Simulation summary

As measured, LaRh3B2 (P6/mmm) has a volume of 13.63 Å³/atom (diffraction). When lanthanum rhodium boride (LaRh₃B₂) (P6/mmm) is calculated with PBEsol, the volume is 13.3 Å³ per atom.

When Sr₈GaAl₁₁O₂₄Se₂ (P4̄) is calculated with r2SCAN, the formation energy is -3.17 eV per atom.

We ran a hybrid's calculation of manganese's light (HSE06 ΔSCF on r²SCAN+U's structure, scaled to measurement) on potassium zinc oxide (K₂Zn₃O₄) (C2/c) (remark: relaxed in a mixed state, so perhaps too high) and found that its energy of Mn²⁺'s emission is 1.38 eV.

Experiment gives Mg2GeO4 (spinel, Fd-3m) an optical gap of 5.1 eV (film, spectroscopic ellipsometry). We ran HSE06 on Mg₂GeO₄ (Fd3̄m) and found that its calculated least direct gap is 5.19 eV.